Computed values

Mg1 Mn1 Te2 (#164) / PET-OMat-S (machine-learned potential) (remark: not the ground state) / lowest zone-center optical phonon frequency (negative if imaginary) 87.06 cm⁻¹
Au1 H2 Na1 O2 (#6), external pressure of 12 GPa / PBEsol (remark: doubtful: the cell's symmetry or starting geometry may have kept it from a lower structure) / V/N 9.2 Å^3/atom
C2 Hf1 Si1 (#156), shear strain of +0.75% between the [1-100] and [0001] directions / WC / calculated min. direct gap 1.141 eV
Ge1 O8 Si2 Ti1 (#71) / r2SCAN / ΔHf -2.70 eV per atom
beta-Si3N4 (P63/m), at 20 GPa / HSE06@PBE / calculated min. direct gap 6.297 eV; vs experiment: Si3N4 (c (cubic), Fd-3m) at ambient pressure: band gap 4.8 eV
mercury telluride (#216) / PBE / polycrystalline P-wave velocity 2.637 km/s / isotropic aggregate VS 1.302 km/s / elastic Debye temperature θD 130.4 K; vs experiment: longitudinal speed of sound 2.76 km/s (298 K), Debye temperature 142.8 K (from elastic constants, limit T to 0 K)
α-LiAlO2 (R-3m), -1.2% biaxial strain in the (0001) plane / rigid-ion Morse (force field) / E(ε) − E(0) 3.857 meV atom⁻¹ / mean biaxial stress (tension positive) -6.614 GPa
As3 Bi1 Mg6 (#166) / WC / calculated E_gap 0.00 eV
NiAs-type SnCu (P63/mmc), -3% uniaxial strain along [0001] / r²SCAN+SOC / average DOS within approximately ±0.2 eV of the Fermi level 0.307 states/eV per atom / average Fermi velocity 11.93 10⁵ m/s / axial stress under uniaxial loading (tensile positive) -4.851 GPa
Ca2 Se1 Te1 (#187) / r2SCAN / calculated E_gap 2.15 eV
Hf1 V1 W1 (#74) / PBE / average DOS within approximately ±0.2 eV of the Fermi level 1.232 states/eV per atom
Cd1 Te2 Zn1 (#156), under biaxial strain of +1.6% in the (0001) plane / r2SCAN / mh* (harmonic average over directions) 0.275 m_0
ZrTiS2Se2, sheet, +1% uniaxial strain in its plane, at right angles to a shortest lattice vector / PBEsol / lateral strain ε_lat (in-plane) -0.193 %
Co1 Ir1 Ni1 Si6 (#107) / PBE / calculated E_gap 0.00 eV
As3 In5 P2 (#44) / r2SCAN / mh* (harmonic average over directions) 0.085 m_0
CdSb4 (P21/c) / revTPSS / average DOS within approximately ±0.4 eV of the Fermi level 0.214 states/eV per atom
Y-123 (YBa2Cu3O7) / PBE / ΔHf -1.83 eV per atom; vs experiment: formation enthalpy -2660 kJ/mol (solution calorimetry)
rock-salt ZnO (Fm-3m) / vdW-DF / ΔHf -1.58 eV per atom; vs experiment: ZnO (P63mc): formation enthalpy -349 kJ/mol, or -1.809 eV/atom (298 K)
In2 P1 Sb1 (#160), fixed In2AsSb cell / PBE+D3 / calculated E_gap 0.00 eV
S8 Sn1 Ti3 (#81) / r²SCANh / calculated E_gap 2.20 eV
Ge2 Si1 Sn1 (#160), under biaxial strain of -3% in the (0001) plane / PBEsol / calculated E_gap 0.00 eV
zinc-blende CdTe (F-43m) / PBE+D3(BJ) / V/N 35.1 Å^3/atom; vs experiment: volume 34.01 Å³/atom (diffraction)
O4 Te1 Ti1 (#65) / LDA+U / electron effective mass m* 0.45 m_0
germanium diselenide (#122), uniaxial strain ∥ [001]: +4.5%, transverse dimensions constant / PBE / ⟨dNN⟩ 2.413 angstrom / shortest Se–neighbor distance in the first coordination shell 2.413 angstrom / maximum first-shell bond length around selenium 2.413 angstrom
Ge4 Si3 Sn1 (#121) / r2SCAN / calculated min. direct gap 0.784 eV
Co4 Ge1 Sn1 (#187) / PBEsol / average DOS within approximately ±0.2 eV of the Fermi level 1.373 states/eV per atom / spin polarization near the Fermi level -43.66 % / largest local spin magnetic moment μ_spin 0.708 μB
S7 Se1 Sn4 (#156) / PET-OMat-S+D3(BJ) (machine-learned potential) / C44 10.03 GPa
distrontium cuprate (#71) / PBE / V/N 15.0 Å^3/atom; vs experiment: volume 14.54 Å³/atom (diffraction)
shandite Co3InSnS2, under biaxial strain of +3% in the (11-20) plane / LDA+U (remark: doubtful: the gap is so narrow that the bands may be crossed or inverted) / calculated E_gap 0.07 eV
Hf3 Se8 Zr1 (#38), under biaxial strain of -0.5% in the (001) plane / PBEsol / maximum first-shell bond length around selenium 3.344 angstrom / out-of-plane strain ε⊥ for the (001) orientation 0.308 %
C1 Ge3 (#115) / r2SCAN / average DOS within approximately ±0.2 eV of the Fermi level 0.080 states/eV per atom
tin dioxide (#180) / HSE06 / calculated E_gap 3.72 eV; vs experiment: SnO2 (phase not stated): band gap 3.6 eV (bulk, approximate)